r²SCAN predicts that Cu2MgSiSe4 [I-42m] has a lattice thermal conductivity along the most conductive direction at room temperature (BTE, r2SCAN) of 4.96 W/m·K. r²SCAN gives MgCdSe2 [Pna21] (temperature: 300) a lattice thermal conductivity along the most conductive direction at room temperature (BTE, r2SCAN) of 5.28 W/m·K, an isotopically pure average lattice thermal conductivity at room temperature (r2SCAN, BTE) of 4.92 W/m·K, a four-phonon contribution to the total scattering rate of heat-carrying phonons at room temperature (r2SCAN) of 16.8 %, a κ-weighted median phonon MFP (r2SCAN, BTE, 300 K) of 123.3 nm, a lattice contribution to the thermal conductivity along a at room temperature (Boltzmann transport, r2SCAN functional) of 4.53 W/m·K and a κph(300 K) parallel to b from the Peierls–Boltzmann equation at the r²SCAN level of 4.61 W/m·K. r²SCAN predicts that ZnBaSbF [P4/nmm] has an EPC constant λ at a p-type doping level of 0.1 holes/atom (r2SCAN) of 0.77, a r2SCAN ωln for hole doping of 0.1 per atom of 6.2 meV, an anisotropic Tc at a doping of 0.1 holes per atom (r2SCAN) of 3.4 K and a r2SCAN superconducting transition temperature at a doping of 0.1 holes per atom of 2.9 K. HSE gives thortveitite (Sc2Si2O7) [C2/m] (temperature: 300) a κL along c at room temperature (HSE06, phonon BTE) of 11.64 W/m·K. In experiments on Sc2Si2O7 (C2/m), the thermal conductivity is 9.3 W/(m K) (polycrystal, 295 K, steady-state thermoreflectance). r2SCAN with the gap of HSE06, with independent particles gives RuSbO4 [I41md] a film extinction coefficient at 248 nm of 0.66 and a Re(ñ) of the film at 248 nm of 2.22. r²SCAN predicts that NbTbEuCaO6 [P-1] has a modulus of rigidity of 75 GPa and a Young modulus of 193 GPa. r2SCAN+rVV10 gives BaGeTeO6 [P-6c2] a theoretical energy gap of 3.90 eV. r²SCAN predicts that the AgPt2Ca2 (011) surface [Immm] has an E_surf of 1.05 J/m². r2SCAN+rVV10 predicts that the (0001) surface of Sc2NH [P3m1] has an E_surf of 1.07 J/m². HSE06, on the structure from r2SCAN+U, of the electrons alone, at long wavelengths gives V2FeO6 [C2/m] a refractive index n of 2.253 and a n_max − n_min of 0.169. Meep, on PBEsol gives V2Ti3Ge3 [P63/mcm] (gap: HSE06) a mask ΔBF between two pitches of 5.8 nm and a dense-line contrast of the mask of 95.1 %. r2SCANh predicts that HgCu2GeTeSe3 [Cm] has a theoretical energy gap of 0.41 eV. GGA-PBEsol gives MoTi2Ge2 [P4/mbm] a D_calc of 7.35 g cm⁻³, an E_hull (compound itself excluded from the hull) of -7 meV per atom and a DOS at EF of 0.34 per eV per atom. HSE gives spinel In5CuS8 a net spin moment of 0.00 Bohr magnetons per atom. r²SCAN gives the InCuLa2S5 (203) surface [Pnma] an E_surf of 0.77 J/m². r2SCAN, from the optical spectrum predicts that TaY6O12 [R-3] has a plasma frequency ωp of the free electrons of 0.72 eV. r²SCAN gives BiSc4Te3 [P63/mmc] a width of the energy window where the principal components of Re ε differ in sign of 0.00 eV, a metric chroma (C*) of 9, a CIE 1976 lightness (L*) of 59, a color coordinate a* of 5, a CIE b* of -7 and a minimum plasma energy over polarizations of 2.77 eV. Boltzmann equation in the hybrid HSE06, with Ho's mass set to 88.9 predicts that HoY7O12 [I212121] (temperature: 300, mass of: Ho, mass: 88.9) has a direction-averaged lattice thermal conductivity κ_lat at room temperature from the HSE06 phonon BTE with one element's atomic mass altered of 12.24 W/m·K, a maximum directional κ_lat at room temperature from the phonon BTE with HSE06 force constants and an artificial mass for one element of 12.30 W/m·K, a smallest principal value of the HSE06 BTE lattice thermal conductivity tensor at room temperature with the mass of one element artificially altered of 12.20 W/m·K, a lattice thermal conductivity anisotropy ratio κ_max/κ_min at room temperature (BTE, HSE06, one element's mass changed) of 1.01, an average isotopically pure lattice thermal conductivity at room temperature (BTE, HSE06, atomic mass of one element changed) of 12.24 W/m·K and a mean frequency-normalised phonon broadening at room temperature from HSE06 Boltzmann transport with one element's atomic mass artificially changed of 1.41 %. HSE gives SnLiP [P63mc] (temperature: 300) a κL along c at room temperature (HSE06, phonon BTE) of 3.59 W/m·K. Boltzmann transport with scattering in proportion to the density of states (r2SCAN's bands fitted to HSE06's, with spin-orbit coupling) predicts that Bi2CaTe4 [R-3m] (temperature: 600, bands: hse06, doping: 21) has a thermoelectric power for 10²¹ holes/cm³ at 600 K assuming a relaxation time inversely proportional to the density of states of -24 uV/K. r²SCAN gives W2InRbO8 [P-3m1] a formation energy from the elements of -2.25 eV atom⁻¹. r2SCAN+rVV10 gives HgLi2GeO4 [I-42m] a theoretical energy gap of 1.47 eV. r²SCAN gives TaAlO4 [Pbcn] a D_calc of 7.52 g cm⁻³, an E_hull (compound itself excluded from the hull) of -27 meV per atom and a cohesion energy of 7.03 eV atom⁻¹. When it is measured, the density is 7.47 g/cm³ (alumotantite). r²SCAN predicts that the Ag2BaGeTe4 (011) surface [I222] (remark: perhaps lowered by a distortion) has an E_surf of 0.33 J/m². isotropic Eliashberg theory in r2SCAN gives Zr3C2S [P63/mmc] an isotropic Eliashberg Tc (r2SCAN, SOC-corrected where applicable) of 0.0 K. r2SCAN+rVV10 gives CdIn4As4Se [Cm] a D_calc of 5.59 g cm⁻³, an E_hull (compound itself excluded from the hull) of 18 meV per atom and a cohesion energy of 3.10 eV atom⁻¹. r2SCAN+D4 gives Bi4GeS4 [P-3m1] a cell volume per atom of 27.1 A^3/atom. r²SCAN predicts that the Cd2HgS3 (132) surface [Imm2] has an E_surf of 0.39 J/m². evGW0 gives ZrGeTe4 [Cmc21] a theoretical energy gap of 0.84 eV. Experiment gives ZrGeTe4 (Cmc21) a band gap of 0.5 eV (photoresponse onset). r2SCANh predicts that AlGa2N3 [Cmc21] has a high-frequency relative permittivity of 4.76, a lowest Γ-point optical vibrational wavenumber of 162 cm-1 and a highest zone-centre phonon wavenumber with the longitudinal-optical (LO) correction of 835 cm-1. AMSET without the carriers' screening of phonons (r2SCAN's bands fitted to HSE06's, with spin-orbit coupling) gives ZrPbO4 [I41/a] an AMSET-calculated electron mobility μe at 900 K of 6 cm² V⁻¹ s⁻¹, a peak n-type thermoelectric power factor S²σ at 900 K from AMSET of 2.4 μW/(cm K²), an AMSET-predicted Seebeck coefficient α at 900 K for 10¹⁹ cm⁻³ electron doping of -334 uV/K, a zT_max (n-type, 900 K, assumed κ_lat) of 0.18, an electron mobility μe at 900 K along the second-highest-mobility axis (AMSET) of 7 cm² V⁻¹ s⁻¹ and a Fröhlich scattering rate for electrons in the pristine material at 900 K of 540.8 per ps. HSE06, on the structure from r2SCAN+U, of the electrons alone, at long wavelengths gives CrYGeO5 [Pbam] a n_max − n_min of 0.083 and a refractive index n of 2.010.